{"formula": "Mg5Cd6", "sg": "Cmmm", "case": "(151) surface", "xc": "r2SCAN", "vacuum work function [eV]": 3.89}
{"formula": "AlSm₂S (101)", "sg": "Cmcm", "xc": "r2SCAN", "vacuum work function [eV]": 3.16}
{"formula": "body-centered cubic vanadium metal (211)", "xc": "r2SCAN", "vacuum work function [eV]": 3.94, "observed": "V (Im-3m): work function 4.3 eV"}
{"formula": "Pd₂Sr₃ (001)", "sg": "I4/mmm", "xc": "r2SCAN+rVV10", "vacuum work function [eV]": 3.11}
{"formula": "MnMoV₄ (103)", "sg": "P4/mmm", "xc": "r2SCAN", "vacuum work function [eV]": 4.62}
{"formula": "Fe₄PrB₄ (100)", "sg": "P4₂/n", "xc": "r2SCAN", "vacuum work function [eV]": 2.84}
{"formula": "Sn₂Zr₆O (101)", "sg": "P4/mnc", "xc": "PBEsol", "vacuum work function [eV]": 4.12}
{"formula": "Ru₂EuAs₂ (001)", "sg": "I4/mmm", "xc": "r2SCAN", "vacuum work function [eV]": 2.19}